Computed values

- hexagonal WSiC2 (P6_3mc), +3% (0001) biaxial strain: GGA-PBE DOS near EF (about ±0.2 eV) 0.485 states/eV per atom, strain energy 27.70 meV/atom, direction-averaged in-plane stress σip (positive for tension) 11.98 GPa
- HfZr2N3 (P-3m1), +1.5% uniaxial strain along [0001]: GGA-PBE DOS near EF (about ±0.2 eV) 0.321 states/eV per atom, strain energy 2.470 meV/atom, uniaxial stress σ (positive in tension) 4.558 GPa
- orthorhombic InSbSeTe2 (Imm2): rev-vdW-DF2 DOS near EF (about ±0.2 eV) 0.476 states/eV per atom
- In4PAsSb2 (R3m): SCAN DOS near EF (about ±0.2 eV) 0.043 states/eV per atom
- cubic Mo6RuNi (Pm-3): DFT-LDA DOS near EF (about ±0.2 eV) 1.288 states/eV per atom
- cubic cadmium (Fm-3m): r²SCAN DOS near EF (about ±0.2 eV) 0.344 states/eV per atom
- rocksalt hafnium nitride: GGA-PBE DOS near EF (about ±0.2 eV) 0.312 states/eV per atom, mean carrier speed at the Fermi energy 10.64 10⁵ m/s, Hill-averaged shear modulus GH 156.1 GPa, Hill-averaged Young's modulus 392.0 GPa, elastic constant C11 577.3 GPa, elastic constant C12 112.7 GPa [lab value: shear modulus 174 GPa (rock salt), Young's modulus 411 GPa (rock salt), C11 679 GPa (295 K, neutron scattering), C12 119 GPa (rock salt)]
- orthorhombic LaMnSi2 (Cmcm), +2% biaxial strain parallel to (010), zero out-of-plane strain: GGA-PBEsol DOS near EF (about ±0.2 eV) 0.494 states/eV per atom, spin polarisation of the electronic states near the Fermi level -26.41 %, max. atomic spin moment ms 1.775 μ_B, strain energy 12.32 meV/atom, direction-averaged in-plane stress σip (positive for tension) 5.187 GPa [lab value: unstrained LaMnSi2 (TbFeSi2 type, Cmcm): ordered moment 2.07 μB (for Mn, neutron diffraction)]
- orthorhombic Na3ScAs2 (Cmmm): GGA-PBEsol (remark: doubtful) DOS near EF (about ±0.2 eV) 0.330 states/eV per atom
- tetragonal SnZnSe2 (P4mm): vdW-DF-cx DOS near EF (about ±0.2 eV) 0.266 states/eV per atom, mean carrier speed at the Fermi energy 4.483 10⁵ m/s
- TaWMo (P3m1): r2SCAN+rVV10 DOS near EF (about ±0.2 eV) 0.441 states/eV per atom, mean carrier speed at the Fermi energy 7.401 10⁵ m/s
- MoReSe4 (P-6m2): DFT-LDA DOS near EF (about ±0.2 eV) 0.561 states/eV per atom
- AuInO2 (P63/mmc): GGA-PBE (remark: doubtful) DOS near EF (about ±0.2 eV) 0.076 states/eV per atom
- InS (P63/mmc): GGA-PBEsol DOS near EF (about ±0.2 eV) 0.323 states/eV per atom, mean carrier speed at the Fermi energy 6.800 10⁵ m/s, ΔE relative to Pnnm 132.3 meV/atom
- Mn3Sn (P63/mmc), no spin: revTPSS DOS near EF (about ±0.2 eV) 2.410 states/eV per atom, ΔE vs. FM start 343.1 meV per Mn atom
- rhombohedral CoNiSi4 (R-3m): GGA-PBE DOS near EF (about ±0.2 eV) 0.193 states/eV per atom